{"compound": "Ga2NP", "space_group": "#156", "method": "DFT-PBE", "bulk modulus [GPa]": 101}
{"compound": "Ti", "space_group": "Fm-3m", "method": "DFT-PBE", "bulk modulus [GPa]": 107, "lab value": "Ti (hcp, P63/mmc): bulk modulus = 107.3 GPa (single crystal, 298 K, adiabatic)"}
{"compound": "In2AlNP2", "space_group": "P3m1", "method": "DFT-PBEsol", "bulk modulus [GPa]": 86}
{"compound": "V2TiHfN4", "space_group": "#10", "method": "GFN1-xTB (tight binding)", "remark": "doubtful: it relaxed to a cell whose proportions differ from the given one's by over 8%", "bulk modulus [GPa]": 207}
{"compound": "TaSi4C5", "space_group": "P3m1", "method": "PET-OMat-S (machine-learned potential)", "bulk modulus [GPa]": 201}
{"compound": "GeCSi4N8", "space_group": "R3m", "method": "PET-OMAD-S (machine-learned potential)", "bulk modulus [GPa]": 211}
{"compound": "TiCuBi", "space_group": "P63/mmc", "method": "SevenNet-l3i5 (machine-learned potential)", "remark": "doubtful: it relaxed to a cell whose proportions differ from the given one's by over 8%", "bulk modulus [GPa]": 101}
{"compound": "Al5PAsSb3", "space_group": "#160", "method": "PET-OMat-S (machine-learned potential)", "bulk modulus [GPa]": 56}
{"compound": "Sn3N4", "space_group": "#220", "method": "PET-OMat-S (machine-learned potential)", "bulk modulus [GPa]": 89, "lab value": "Sn3N4 (Fd-3m): bulk modulus = 158 GPa (powder, high-pressure X-ray diffraction in argon)"}
{"compound": "GeSi5C5Sn", "space_group": "#156", "method": "MACE-MPA-0 (machine-learned potential)", "bulk modulus [GPa]": 143}
{"compound": "cubic CdF2", "method": "MACE-MPA-0 (machine-learned potential)", "bulk modulus [GPa]": 87, "lab value": "bulk modulus = 106 GPa"}
{"compound": "hcp Mg", "space_group": "#194", "method": "EAM (force field)", "bulk modulus [GPa]": 36, "lab value": "bulk modulus = 35.7 GPa"}
{"compound": "AlGaSc2O6", "space_group": "#146", "system": "at the lattice parameters of Sc2InAlO6", "method": "SevenNet-0 (machine-learned potential)", "bulk modulus [GPa]": 111}
{"compound": "SrCaAl4Si4", "space_group": "P2/m", "method": "MACE-MPA-0 (machine-learned potential)", "bulk modulus [GPa]": 61}
{"compound": "Sn5Ge3", "space_group": "P-43m", "method": "MACE-MPA-0 (machine-learned potential)", "bulk modulus [GPa]": 41}
{"compound": "Cu3PdN", "space_group": "Pm-3m", "method": "SevenNet-0 (machine-learned potential)", "bulk modulus [GPa]": 140}
{"compound": "Al2AsSb", "space_group": "#160", "method": "PBE+D3(BJ)", "bulk modulus [GPa]": 61}
{"compound": "Pt2PdTe3", "space_group": "#36", "method": "PET-OMat-S (machine-learned potential)", "bulk modulus [GPa]": 95}
{"compound": "Pt2Mn5Re", "space_group": "#38", "method": "MACE-MPA-0 (machine-learned potential)", "bulk modulus [GPa]": 123}
{"compound": "Zn3Cd3STe5", "space_group": "#156", "method": "Stillinger-Weber (force field)", "bulk modulus [GPa]": 49}
{"compound": "rutile VO2", "space_group": "P42/mnm", "method": "DFT-PBEsol", "bulk modulus [GPa]": 248, "lab value": "VO2 (monoclinic M1, P21/c): bulk modulus = 213 GPa (300 K, high-pressure powder XRD)"}
{"compound": "NbHfCSi", "space_group": "#160", "method": "PET-OMAD-S (machine-learned potential)", "bulk modulus [GPa]": 168}
{"compound": "Zn3Au", "space_group": "#221", "method": "PET-OMAD-S (machine-learned potential)", "bulk modulus [GPa]": 121}
{"compound": "CuAuO", "space_group": "#67", "method": "DFT-PBEsol", "bulk modulus [GPa]": 121}